DFT results

alpha-samarium metal | vdW-DF3-opt2 | longitudinal speed of sound 3.04 km/s | transverse speed of sound 1.75 km/s | Debye temperature 181 K; vs lab value: longitudinal speed of sound = 2.875 km/s (293 K), transverse speed of sound = 1.64 km/s, Debye temperature = 147 K (calorimetric)
monoclinic gallium monotelluride | revPBE+D3 | lattice constant a 16.883 Å | lattice constant b 4.087 Å | lattice constant c 10.249 Å | cell angle β 102.00 degrees; vs lab value: a = 17.404, b = 4.077, c = 10.456 Å (on the paper's own axes)
tetragonal CsAuI$_3$ perovskite, on the r2SCAN+rVV10 structure | HSE06 | theoretical band gap 0.8 eV; vs lab value: band gap = 1.31 eV (mixed-valence double perovskite, direct)
CsLu7S11 (Cmce) | PBE | energy of formation -2.0 eV/atom
inverse Heusler Fe2CoSi (F-43m) | revTPSS | net moment 1.2 μB/atom; vs lab value: saturation moment per atom = 1.3 μB (polycrystal, 1.8 K, SQUID magnetometry)
KSb5S8 (Pc) | revPBE (remark: it relaxed far from the starting structure) | volume 36 Å³/atom
CsDyCdSe$_3$ (#63) | LAK | volume 33 Å³/atom; vs lab value: volume = 31.00 Å³/atom (153 K, diffraction)
Cd$_4$As$_2$I$_3$ (#205) | PBEsol | lattice constant a 12.960 Å; vs lab value: a = 12.993 Å (single crystal, X-ray diffraction)
rock-salt MgS (Fm-3m) | revPBE | theoretical least direct gap 3.56 eV
cubic perovskite potassium trifluorocobaltate(II) | optB88-vdW (remark: in its own antiferromagnetic order) | net moment 0.0 μB/atom
spinel mercury chromium selenide | MS2 | volume 22 Å³/atom
filled skutterudite LaRu$_4$Sb$_{12}$ | BEEF-vdW | elastic constant C33 175 GPa | elastic constant C44 37.0 GPa | elastic constant C66 37.0 GPa
zircon-type yttrium chromate(V) | PBE | isotropic shear modulus 45.3 GPa | isotropic Young's modulus 121 GPa | isotropic Poisson's ratio 0.337 | elastic constant C11 205 GPa | elastic constant C12 53.4 GPa | elastic constant C13 84.4 GPa
Cs$_2$CdSn$_3$Se$_8$ (#19) | r2SCANh | theoretical least direct gap 2.29 eV; vs lab value: band gap = 2.16 eV (orthorhombic)
zinc-blende cadmium monosulfide | PBEsol | lattice constant a 5.824 Å; vs lab value: a = 5.832 Å (cubic, 300 K)
B2 RuGa (Pm-3m) | r²SCAN | cohesive energy 4.89 eV per atom